How well do first-principles methods describe alpha′H-Ca2SiO4?

Volume
- calculated, r2SCAN0: 12.6 Å³/atom
- calculated, r²SCAN: 12.73 Å³/atom
- lab: 13.72 Å³/atom (diffraction)
- lab: 13.72 Å³/atom (diffraction)
- lab: 13.81 Å³/atom (diffraction)

Formation energy
- calculated, r2SCAN0: -3.33 eV/atom
- calculated, r²SCAN: -3.293 eV/atom
- lab: -2318 kJ/mol, or -3.4322 eV/atom (formation enthalpy, γ Ca-olivine, 298 K)
- lab: -2317.9 kJ/mol, or -3.432 eV/atom (formation enthalpy, gamma)
- lab: -2253 kJ/mol, or -3.336 eV/atom (formation enthalpy, γ, 298.15 K)

Density
- calculated, r²SCAN: 3.15 g/cm³
- calculated, r2SCAN0: 3.24 g/cm³
- lab: 2.97 g/cm³ (γ (olivine structure), 293 K)
- lab: 2.969 g/cm³ (olivine, from X-ray cell)